With PBE, we obtain for cubic LiAg2Al [Pm-3m] (remark: doubtful) a N(E) within ~0.4 eV of EF of 0.305 states/eV per atom and a configurational energy (Fm-3m ordering taken as zero) of 60.98 meV/atom. Calculations on orthorhombic CoNi3Si8 [Pmmm] (+1.5% biaxial (001) strain at constant perpendicular cell length) with r2SCAN (remark: doubtful) yield a N(E) within ~0.4 eV of EF of 0.179 states/eV per atom. Calculations on orthorhombic Mo3ReS8 [Pmm2] with r2SCAN yield a N(E) within ~0.4 eV of EF of 0.255 states/eV per atom. With revPBE+D3(BJ), we obtain for monoclinic Mg5Hg [P2/m] a N(E) within ~0.4 eV of EF of 0.352 states/eV per atom. With r2SCAN, we obtain for MgZn2-type ScRu2 (+1.5% isotropic strain within the (10-10) plane) a N(E) within ~0.4 eV of EF of 0.947 states/eV per atom, a total energy per atom referenced to zero strain of 4.637 meV/atom and a mean in-plane stress σ∥ (positive = tensile) of 3.313 GPa. With PW91, we obtain for rhombohedral Pt4Bi7Sb [R3] a N(E) within ~0.4 eV of EF of 0.390 states/eV per atom. Calculations on ZrHfSi4 [P2/c] with LDA yield a N(E) within ~0.4 eV of EF of 0.337 states/eV per atom. Calculations on bcc tin [Im-3m] with r²SCAN+D3(BJ) yield a N(E) within ~0.4 eV of EF of 0.556 states/eV per atom. With PW91, we obtain for rhombohedral HfNb5N6 [R32] a N(E) within ~0.4 eV of EF of 0.284 states/eV per atom. With r2SCAN, we obtain for KCo2Zn9 [P6/mmm] (at 6 GPa) a N(E) within ~0.4 eV of EF of 0.607 states/eV per atom. With PW91, we obtain for orthorhombic Re2MoO9 [Cmmm] (remark: doubtful) a N(E) within ~0.4 eV of EF of 0.312 states/eV per atom. With revPBE, we obtain for orthorhombic TiV2NbO8 [Cmmm] a N(E) within ~0.4 eV of EF of 0.427 states/eV per atom, a spin polarisation in the vicinity of the Fermi level of 91.69 % and a largest on-site spin moment of 1.304 μB. With PBE, we obtain for MoTaS3Se [P-6m2] (on the lattice of MoReS3Se) (remark: doubtful: the average over energy may be far from the value at the Fermi level itself, and can even change the other way) a N(E) within ~0.4 eV of EF of 0.404 states/eV per atom. With r2SCAN, we obtain for orthorhombic ordered TiGe0.5Si1.5 [C222] (under uniaxial strain of +1.5% in the [001] direction) (remark: doubtful: the average over energy may be far from the value at the Fermi level itself, and can even change the other way) a N(E) within ~0.4 eV of EF of 0.348 states/eV per atom. Calculations on trigonal PbSi5C3Ge3 [P3m1] (at a pressure of 16 GPa) with LDA (remark: doubtful) yield a N(E) within ~0.4 eV of EF of 0.258 states/eV per atom. With SCAN, we obtain for rhombohedral LaRh3 [R-3m] (at a pressure of 12 GPa) a N(E) within ~0.4 eV of EF of 0.835 states/eV per atom. With TPSS, we obtain for hexagonal TaMn6Al3As3 [P-6m2] a N(E) within ~0.4 eV of EF of 0.577 states/eV per atom, a spin polarisation in the vicinity of the Fermi level of 0.58 % and a largest on-site spin moment of 2.033 μB. Calculations on RuCo2NiSi8 [Cmmm] (at 10 GPa) with LDA yield a N(E) within ~0.4 eV of EF of 0.303 states/eV per atom. Calculations on Pb3P2As4Cl4 [P3m1] with rSCAN yield a N(E) within ~0.4 eV of EF of 0.170 states/eV per atom. Calculations on hexagonal Ti2Mo2C3Si [P63/mmc] with PBE yield a N(E) within ~0.4 eV of EF of 0.454 states/eV per atom. With PBE+D3(BJ), we obtain for trigonal SnMoSe4 [P-3m1] (at a pressure of 1 GPa) a N(E) within ~0.4 eV of EF of 0.284 states/eV per atom. With MS2, we obtain for trigonal ZrMoN2 [P-3m1] (ordered P-3m1 structure with 8% unlike-atom pairs) a N(E) within ~0.4 eV of EF of 0.433 states/eV per atom. Calculations on δ-molybdenum mononitride [P63mc] (under +6.75% shear between [0001] and [1-100]) with PBEsol (remark: doubtful: the cells may differ in a second way, such as a distortion that only some of them made, so their differences needn't come from the stated change) yield a N(E) within ~0.4 eV of EF of 0.424 states/eV per atom, a total energy per atom referenced to zero strain of 42.10 meV/atom and a shear stress τ of 19.70 GPa. Calculations on tetragonal Ag9InSnSb [P4mm] (under uniaxial strain of +1.6% in the [110] direction) with PBEsol yield a N(E) within ~0.4 eV of EF of 0.311 states/eV per atom. Calculations on bcc bismuth with PBE yield a N(E) within ~0.4 eV of EF of 0.679 states/eV per atom. Calculations on WIr3O8 [Cmmm] with revPBE yield a N(E) within ~0.4 eV of EF of 0.442 states/eV per atom. With TPSS, we obtain for monoclinic GeSi3C3Sn [Pm] (under uniaxial strain of +1.5% in the [001] direction) a N(E) within ~0.4 eV of EF of 0.098 states/eV per atom. With PBEsol, we obtain for TiTaNiAl9 [Fmm2] a N(E) within ~0.4 eV of EF of 0.493 states/eV per atom. With optB88-vdW, we obtain for trigonal AlBN2 [P3m1] a N(E) within ~0.4 eV of EF of 0.232 states/eV per atom. With PBE, we obtain for LiScCu2O4 [P4/mmm] a N(E) within ~0.4 eV of EF of 0.202 states/eV per atom. With r2SCAN, we obtain for L10 PtFe [P4/mmm] (-4.5% isotropic strain within the (110) plane) (remark: not the ground state) a N(E) within ~0.4 eV of EF of 0.626 states/eV per atom and a largest on-site spin moment of 3.190 μB. Measurements on PtFe (P4/mmm) find an ordered moment of 2.8 μB (for Fe, by neutron diffraction, on a bulk sample). Calculations on trigonal Hf5TiN6 [P-3m1] with LDA yield a N(E) within ~0.4 eV of EF of 0.323 states/eV per atom.